Compound  Symmetry  Case  Functional  Remark  Result  experiment
HgMg2S2Se  R3m  -  r2SCAN+D3(BJ)-ATM  -  E_form -1.18 eV atom⁻¹  -
Mg2Cd3S5  R3m  at 1 GPa  DFT (r2SCAN)  -  ΔV/V0 -1.592 %  -
KScTeSe  P1  -  DFT (r2SCAN)  -  V/N 29.4 Å^3/atom  -
TaSnS2Se2  P3m1  -  r2SCAN+D3(BJ)  -  density ρ 6.472 g/cm3; mean nearest-neighbor separation 2.577 Å; a 3.513 Å; lattice constant c 12.53 Å; mean bond length between the Sn site and its 6 nearest neighbours 2.634 Å  -
GaGe  Cmc21  -  DFT (r2SCAN)  -  E_form 0.07 eV atom⁻¹  -
Cu2SiS3  Imm2  -  MS1  -  average electron effective mass 0.41 m₀  -
SbInF6  R-3  -  r2SCAN0+SOC  -  calculated minimum direct band gap 5.956 eV  -
Mg2BiAsP2  P1  -  DFT (PBEsol)  doubtful  εs 22.4  -
TiSi3O8  P-4  -  HISS  -  calculated minimum direct band gap 7.268 eV  -
K2ZnPbO4  P2/m  -  evGW@r2SCAN  -  calculated minimum direct band gap 3.316 eV  -
GaAl3N2P2  P3m1  -  vdW-DF2  -  GH 58.24 GPa; Young's modulus E in the Hill approximation 145.3 GPa; c11 167.9 GPa; c12 57.37 GPa; c13 48.23 GPa; c33 223.3 GPa  -
In2Ga2AsP2Sb  P2  -  SG4  -  energy of mixing ΔE_mix (reference states: In2Ga2P3Sb and In2Ga2As3Sb, both in space group Cmm2) 2.635 meV atom⁻¹  -
LuBi3O4Br4  I4mm  -  DFT (PBEsol)  -  average electron effective mass 0.28 m₀  -
Zn2AgInTe4  I-42m  -  DFT (r2SCAN)  without LO-TO splitting  highest Γ-point phonon frequency 176 cm-1  -
BiNbO4  Cmc21  biaxial ε∥ = +1%, (001) plane  PBEsol0  -  calculated minimum direct band gap 4.591 eV  BiNbO4 (P-1): optical gap = 3.36 eV (at an unstated temperature, by diffuse reflectance, on a polycrystal)
ZnSe  P3m1  biaxial ε∥ = +3%, (0001) plane  DFT (r2SCAN)  -  frequency of the lowest Γ-point optical mode (negative values denote imaginary frequencies) 26.60 cm-1; average ε∞ 6.422; isotropically averaged refractive index n(λ → ∞) 2.534  unstrained ZnSe (cubic, F-43m): refractive index = 2.6 (single crystal, at 633 nm); unstrained ZnSe (phase not stated): electronic permittivity = 5.9 (optical dielectric constant)